Calculated properties

Zr3CN2 (001) surface in Immm, orthorhombic, 9.9 Å thin film by PW91 → computed band-gap energy 0.0 eV
ordered Ge0.25Si0.75 in C2/m, monoclinic by SCAN → computed band-gap energy 0.8 eV
ScSbSeTe2, two-dimensional crystal by HSE06 → computed band-gap energy 1.7 eV
ZrO2 in Pca21, (100) surface, 7.9 Å film by PBE → computed band-gap energy 3.6 eV; vs expt.: bulk ZrO2 (phase not stated): band gap = 5.8 eV (indirect)
β-lead fluoride (111) surface, 10.4 Å thin film by HSE06@PBE → computed band-gap energy 5.6 eV; vs expt.: bulk PbF2 (Fm-3m): band gap = 5.84 eV (298 K, reflectance)
Cd2AsBr (11-20) surface in P3m1, trigonal, 8.3 Å thin film by PBE → computed band-gap energy 0.4 eV
NbVS2Se2, sheet by RPBE → computed band-gap energy 0.0 eV
ordered KCl0.6Br0.4 in Immm, orthorhombic by PBE → computed band-gap energy 4.9 eV
ordered Cd0.4Zn0.6Se0.8Te0.2 in Imm2, orthorhombic by PBE → computed band-gap energy 0.5 eV
ordered Ga0.75Al0.25As in Cm, monoclinic by PBE0@PBE → computed band-gap energy 2.2 eV; vs expt.: Ga0.75Al0.25As (alloy, F-43m): band gap = 1.81 eV (film, 300 K, direct, reflectivity)
ordered InSe0.75S0.25 in R3m, rhombohedral by PBE0 → computed band-gap energy 1.6 eV
ZnAgLi6 (10-10) surface in R-3m, rhombohedral, 3.9 Å thin film by r2SCAN → computed band-gap energy 0.0 eV